DFT results

Co2 Pt1 in I4/mmm, (1 1 0) slab, 7.4 Å slab by DFT (r2SCAN) -> net magnetic moment 1.47 μB/atom
BaVS3 in C2221, (110) surface, 5.7 Å film by DFT (PBEsol) -> net magnetic moment 0.10 μB/atom
Cr2 Mn3 Nb1 Ru6 in C2/m by BEEF-vdW -> net magnetic moment 1.16 μB/atom
Cr1 In1 S3 in Cmc2_1 by DFT (LDA) -> net magnetic moment 0.60 μB/atom
Al1 Mn2 Si1 in I4/mmm, (1 0 0) slab, 7.5 Å slab by DFT (r2SCAN) -> net magnetic moment 1.50 μB/atom
Fe4 Ge2 Lu1 in P4_2/mnm, (1 0 0) slab, 7.0 Å slab by HSE12 -> net magnetic moment 1.65 μB/atom
Fe2Co3Ni4 in C2/m, (100) surface, 10.0 Å film by HISS (remark: doubtful: the run may have ended in a false, metastable or unconverged electronic or spin state) -> net magnetic moment 1.76 μB/atom
In6 Sc5 Ti1 in Immm by vdW-DF -> net magnetic moment 0.17 μB/atom
LaNiO6I in P312, (11-20) surface, 7.8 Å film by DFT (r2SCAN) -> net magnetic moment 0.07 μB/atom
Ti4Co5Ag in P4/mmm, (101) surface, 11.7 Å film by DFT (r2SCAN) (remark: doubtful) -> net magnetic moment 0.37 μB/atom
Pd2Ni in Immm by hybrid DFT (HSE06) -> net magnetic moment 0.57 μB/atom
Ag2 Cl6 Mn1 Pb1 in R-3 by DFT (r2SCAN) -> net magnetic moment 0.50 μB/atom
Co4 Fe1 Ir1 in Pmmm, (1 1 0) slab, 6.2 Å slab by DFT (r2SCAN) (remark: not the ground state) -> net magnetic moment 1.84 μB/atom
La3 Mn2 N5 in Immm by BEEF-vdW (remark: not the ground state) -> net magnetic moment 0.43 μB/atom
Gd1 La2 O3 in P-3m1, (10-10) slab, 6.1 Å slab by HSEsol -> net magnetic moment 1.18 μB/atom
Cu2 Ga3 Mn1 in P4/mmm by hybrid DFT (HSE06) -> net magnetic moment 0.58 μB/atom
Cl6 Hg1 Mn1 Rb2 in Fm-3m, (1 0 0) slab, 10.8 Å slab by DFT (PBEsol) (remark: not the ground state) -> net magnetic moment 0.49 μB/atom
Ti3Sn, (110) film, about 10 Å thick, with In for the outermost Sn by DFT (PBEsol) -> net magnetic moment 0.11 μB/atom
Al1 Ge1 Mn1 in Pnma, (1 0 0) slab, 12.4 Å slab by mBEEF -> net magnetic moment 0.88 μB/atom
PuBr3-type NdBr3, two-dimensional (2D) nanosheet, 2 ML by rVV10 -> net magnetic moment 0.75 μB/atom
H6 K3 Re1 in Fm-3m, (1 1 0) slab, 9.0 Å slab by DFT (PBEsol) -> net magnetic moment 0.07 μB/atom
Mn2 O8 W1 Zr1 in Cmmm, (0 1 0) slab, 3.5 Å slab by DFT (r2SCAN) (remark: not the ground state) -> net magnetic moment 0.67 μB/atom
Ga1 Pd1 U1 in P-62m, (10-10) slab, 17.6 Å slab by DFT (LDA) -> net magnetic moment 0.74 μB/atom
Ag1 Mn1 Se2 in P-3m1 by r²SCAN+rVV10 -> net magnetic moment 1.00 μB/atom
Co10 Ir3 Rh3 in C2 by DFT (r2SCAN) -> net magnetic moment 1.58 μB/atom
MnFeB2 in Amm2, (010) surface, 4.3 Å film by hybrid DFT (HSE06) -> net magnetic moment 1.39 μB/atom
Cu5Pt3Ni6 in Cm by DFT (r2SCAN) -> net magnetic moment 0.32 μB/atom
Al3 Co2 Fe1 in P4/mmm by GAM -> net magnetic moment 0.10 μB/atom
Ti5MnPt6 in Immm, (001) surface, 11.8 Å film by BEEF-vdW -> net magnetic moment 0.30 μB/atom
Co5 In2 Ni1 in Cm by DFT (PBEsol) -> net magnetic moment 1.04 μB/atom
Fe1 Nb8 in Fmmm, (0 0 1) slab, 6.8 Å slab by DFT (r2SCAN) -> net magnetic moment 0.24 μB/atom
PuSb in Fm-3m by DFT (r2SCAN) -> net magnetic moment 2.51 μB/atom; vs observed: net moment = 0.335 μB/atom (by magnetisation measurements)